Simulation summary

Crystal  Symmetry  System  Theory  Remark  Result  experimental value
monoclinic Na2CdSnSe4  C2/m, no. 12  -  optB86b-vdW  doubtful: the gap is so narrow that the bands may be crossed or inverted  calculated smallest direct gap 0.277 eV  -
rhombohedral Li16Ta2N8O  R-3, no. 148  -  DFT (PBEsol)  -  calculated band gap 3.40 eV  -
tetragonal Pb2ZrSnO6  P4/mmm, no. 123  -  DFT-LDA  doubtful  hole mass (harmonic mean over directions) 0.469 m_e  -
tetragonal TiVO4  P-42_1m, no. 113  +0.5% isotropic strain within the (001) plane  DFT (PBEsol)  -  volume 10.1 Å³ per atom  -
tetragonal BAlSb2  P-4m2, no. 115  -1.2% [110] uniaxial strain  MACE-MPA-0 (machine-learned potential)  -  volume 23.7 Å³ per atom  -
θ-dinickel silicide  -  -  DFT (PBEsol)  -  energy of formation -0.56 eV per atom  Ni2Si (anti-PbCl2 type, low-temperature form, Pnma): formation enthalpy = -132 kJ/mol (298 K)
CaAg  Cmcm  -  DFT (PBEsol)  -  mean Fermi velocity 5.525 10⁵ m/s; melting point 906.2 K  melting point = 938 K (Congruent melting point)
rock-salt YAs  Fm-3m  -2.25% uniaxial strain along [001], other dimensions held  CHGNet 0.3.0 (machine-learned potential)  -  lowest optical phonon at the zone centre (negative if imaginary) 122.4 cm⁻¹  -
wurtzite gallium(III) nitride  -  -0.5% isotropic strain within the (0001) plane  DFT (PBEsol)  -  volume 11.3 Å³ per atom  unstrained GaN (P63mc): volume = 11.52 Å³/atom (diffraction)
trigonal SnSi4C5  P3m1, no. 156  +1.5% [11-20] uniaxial strain  GFN1-xTB (tight binding)  doubtful  mean electron mass 0.75 electron masses  -
GaAlNAs  Pmm2  on the lattice of GaAlNP  DFT (PBEsol)  -  mean distance to the nearest neighbour 2.051 Å; mean distance from the As site to its 4 nearest neighbours 2.332 Å  -
rhombohedral MnSnO3 (manganese metastannate)  R3c, no. 161  -  DFT (PBE)  -  energy of formation -1.51 eV per atom  -
trigonal Al2NP  P3m1, no. 156  -  r2SCAN meta-GGA  without LO-TO splitting  top optical phonon 665 cm⁻¹  -
tetragonal SnSi2  I4/mmm, no. 139  -2.25% isotropic strain within the (110) plane  DFT (PBEsol)  -  density of states within about 0.2 eV of the Fermi level 0.453 states/eV per atom; mean Fermi velocity 12.96 10⁵ m/s; mean in-plane stress, positive in tension -3.878 GPa  -
tetragonal NbNi9Al2  P4/mmm, no. 123  [100] axis strained by +1.5%, remaining dimensions unchanged  DFT (PBEsol)  doubtful  density of states within about 0.4 eV of the Fermi level 0.511 states/eV per atom  -
TaNbCo4  F-43m  -  MACE-MPA-0 (machine-learned potential)  -  bulk modulus 240 GPa  -
trigonal SiC (carborundum)  P3m1, no. 156  -  PW91  -  calculated band gap 1.78 eV  SiC (hexagonal, P63mc): band gap = 3.0 eV (293 K)
orthorhombic Ni2GeSi  Pmc2_1, no. 26  -  SevenNet-l3i5 (machine-learned potential)  -  shear modulus (Hill average) 49.45 GPa; Young's modulus (Hill average) 134.8 GPa  -
trigonal AgInS2 (AIS)  P3m1, no. 156  -  PET-OMat-S (machine-learned potential)  -  energy relative to the I-42d structure 91.73 meV/atom  -
hexagonal MoW2N3  P-62c, no. 190  +2% isotropic strain within the (11-20) plane  PET-MAD-S 1.6 (machine-learned potential)  doubtful  volume 10.3 Å³ per atom  -
trigonal Mo4Cr2CN  P-3m1, no. 164  using the Ti4Cr2CN cell parameters  TPSS  doubtful  density of states within about 0.2 eV of the Fermi level 0.905 states/eV per atom  -
cubic GdPtHgZn  F-43m, no. 216  -  PBEsol+U  -  volume 19.4 Å³ per atom  -
hexagonal TaN (tantalum mononitride)  P6_3mc, no. 186  8 GPa  DFT (PBE)  without LO-TO splitting  top optical phonon 669 cm⁻¹  -
rhombohedral CoCu3  R-3m, no. 166  -1.5% isotropic strain within the (11-20) plane  DFT (PBEsol)  -  lattice constant c 24.41 Å; density 9.511 g/cm³; mean distance to the nearest neighbour 2.469 Å; shortest distance from Cu to its first shell of neighbours 2.469 Å; longest distance from Cu to its first shell of neighbours 2.523 Å; strain normal to the (11-20) plane 1.359 %  -
rhombohedral Li4Rh2CdPb  R3m, no. 160  -  DFT (PBEsol)  -  energy of formation -0.24 eV per atom  -
cubic LaC6  Pm-3m, no. 221  -  DFT (PBEsol)  without LO-TO splitting  top optical phonon 1461 cm⁻¹  -
MgS  P63mc  -  PW91  -  volume 23.7 Å³ per atom  MgS (Fm-3m): volume = 17.61 Å³/atom (diffraction)
orthorhombic Pb4Zr2Sb2O13  Imm2, no. 44  -  DFT (PBEsol)  -  hole mass (harmonic mean over directions) 0.888 m_e  -
orthorhombic V2RhCoGe2  Pmn2_1, no. 31  -  DFT (PBE)  -  energy of formation -0.28 eV per atom  -
Ag2CuAl9  P4/mmm  -  r2SCAN+D3(BJ)  -  density of states within about 0.4 eV of the Fermi level 0.346 states/eV per atom  -
tetragonal Au5HCl4  I4/mmm, no. 139  -  rVV10  -  lowest optical phonon at the zone centre (negative if imaginary) -525.9 cm⁻¹  -
Cd5HgZn2Se8  P3m1  +1% uniaxial strain along [0001]  DFT (PBE)  doubtful: the gap is so narrow that the bands may be crossed or inverted  calculated band gap 0.13 eV  -